Within PBE, MgHfO3 in No. 148 is found to have an average high-frequency dielectric constant of 3.888, a mean long-wavelength refractive index of 1.972 and a birefringence (ne − no) of -0.146.
Within r2SCAN, SiGe7 in No. 215 (remark: doubtful: it includes the strain energy of another functional's geometry) is found to have an enthalpy of formation of 0.01 eV per atom.
A neutral missing Au atom (v_Au) (next to 4 Ag and 8 Au) in Ag3Au5 in No. 139 (32-atom simulation cell) was studied in PBEsol, where its DOS near EF (about ±0.4 eV) equals 0.270 states/eV per atom.
Within PET-OMat-S (machine-learned potential), a neutral Ni vacancy (next to 2 Co, 2 Fe and 8 Ni) in FeCoNi6 in P4/mmm (32-atom cell, from the pure elements) is found to have an E_f of 1.69 eV.
YNiAl in No. 189 was studied in WC (remark: doubtful: it includes the strain energy of another functional's geometry), where its enthalpy of formation equals -0.61 eV per atom.
The (010) face of B27 TiSi (3.6-Å-thick slab) was studied in PBE (remark: doubtful: it includes the strain energy of another functional's geometry), where its specific surface energy equals 1.95 J/m².
The (100) face of CoPtSi2 in No. 31 (5.1-Å-thick slab) was studied in PW91, where its work function Φ equals 4.67 eV.
MgZn3Si4N8 in P1 was studied in PET-MAD-S 1.6 (machine-learned potential), where its G_Hill equals 119.2 GPa, its Young's modulus E in the Hill approximation equals 296.8 GPa, its highest zone-center phonon frequency of the computed cell equals 933.4 cm^-1, its alloy formation enthalpy from the Pna21 parent compounds ZnSiN2 and MgSiN2 equals -1.357 meV atom⁻¹, its Poisson's ratio from the Hill-averaged bulk and shear moduli equals 0.244 and its isotropic aggregate VP equals 8.895 km s⁻¹.
Within PET-OMat-S (machine-learned potential), Mg4Se3S in No. 221 is found to have a V/N of 20.2 Å³/atom.
Within r2SCAN, a neutral Mo vacancy (site 4 of 4) in Mo2S2SeTe in P3m1 (36-atom cell, from the pure elements) (remark: doubtful: it includes the strain energy of another functional's geometry) is found to have an E_f of 5.55 eV.
The (100) face of In2AlAs3 in No. 119 (6.4-Å-thick slab) was studied in PBE, where its average nearest-neighbour interatomic distance equals 2.578 Å, its extent of the slab's atomic coordinates along the surface normal equals 4.880 Å and its separation of the closest pair of atoms equals 2.474 Å.
The (11-20) face of Ga2NAs in No. 160 (3.6-Å-thick slab) was studied in PBEsol, where its average nearest-neighbour interatomic distance equals 1.990 Å, its extent of the slab's atomic coordinates along the surface normal equals 2.843 Å and its separation of the closest pair of atoms equals 1.852 Å.
A neutral missing Ga atom (v_Ga) in MgScGaO4 in No. 74 (28-atom simulation cell) was studied in r2SCAN, where its net spin magnetisation per cell equals 3.001 μB and its maximum site-projected spin moment equals 0.432 μB.
The (110) face of B1 LiCl (14.3-Å-thick slab) was studied in revTPSS, where its calculated minimum direct energy gap equals 5.527 eV. Measurements on bulk LiCl (rock-salt, Fm-3m) find a band gap of 9.5 eV (approximate).
Within PBE+D3(BJ), the (001) face of BaSi in No. 63 (4.1-Å-thick slab) (remark: doubtful: it includes the strain energy of another functional's geometry) is found to have a specific surface energy of 0.69 J/m².
SiC in No. 44 (biaxially strained by -3% in the (110) plane) was studied in PBEsol, where its a equals 2.990 Å, its lattice constant b equals 3.114 Å and its c equals 4.228 Å.
Sn2SiGeO8 in No. 44 was studied in PBEsol, where its average high-frequency dielectric constant equals 4.304 and its mean long-wavelength refractive index equals 2.075.
Within r²SCAN+D3(BJ), a two-dimensional crystal of HfZr2TiSe8 in No. 10 (2-layer-thick film) is found to have a VBM depth below vacuum of 5.76 eV.
A (11-20) thin film of RbSrCO3F (about 8 Å thick, with sulfur in place of the outermost oxygen) was studied in LAK, where its VBM depth below vacuum equals 5.57 eV.
The (010) face of TiNbB2 in No. 38 (4.9-Å-thick slab) was studied in PBEsol, where its DOS near EF (about ±0.2 eV) equals 0.971 states/eV per atom.
Within PBE, Ta6C5Si in C2/m is found to have a DOS near EF (about ±0.4 eV) of 0.363 states/eV per atom.
Within PBEsol, D022 NbPd3 (remark: doubtful: it includes the strain energy of another functional's geometry) is found to have an enthalpy of formation of -0.44 eV per atom.
Sc substituting for Ti (site 3 of 3) in Ti3PtSi4 in Pm (1 in 12) was studied in PBEsol, where its ΔE_sub equals 0.00 eV.
ScTi3N4 in No. 221 was studied in PBE, where its mass density equals 5.067 g cm⁻³, its average nearest-neighbour interatomic distance equals 2.156 Å, its a equals 4.312 Å, its average distance from Sc to its 6 nearest neighbors equals 2.156 Å and its average distance from Ti to its 6 nearest neighbors equals 2.156 Å.
The (001) surface of B20 RhGe in P213 (4.9 Å film) was studied in PBE, where its work function Φ equals 4.47 eV.
Within MACE-MPA-0 (machine-learned potential), the (100) face of BaPtSi3 in No. 107 (6.6-Å-thick slab) is found to have a specific surface energy of 0.78 J/m².
Within PBEsol, the (0001) face of β-Sn3N4 (5.2-Å-thick slab) is found to have a VBM depth below vacuum of 5.67 eV. In the lab, Sn3N4 (Fd-3m) shows an ionisation energy of 5.9 eV (film).
Within r2SCAN, the (11-20) face of Ga2AsSb in No. 156 (4.2-Å-thick slab) is found to have a CBM depth below vacuum of 3.74 eV.
Within PBEsol, a neutral missing Si atom (v_Si) (site 2 of 4) in GeSi2 in No. 12 (Si-rich case, periodic cell with 36 atoms) (remark: doubtful: it includes the strain energy of another functional's geometry) is found to have an E_f of 2.81 eV.
A neutral Sn-on-Se antisite (Sn_Se) (next to 3 Ge) in SnGe3SSe3 in No. 6 (32-atom supercell, elemental reference states) was studied in PBE+rVV10L (remark: doubtful: it includes the strain energy of another functional's geometry), where its E_f equals 1.86 eV.
Within PBE, the (11-20) face of ZnSnAs2 in No. 156 (8.4-Å-thick slab) is found to have a specific surface energy of 0.44 J/m².
Within PBEsol, the (100) face of Al5P4As in No. 82 (13.1-Å-thick slab) is found to have a CBM depth below vacuum of 4.75 eV.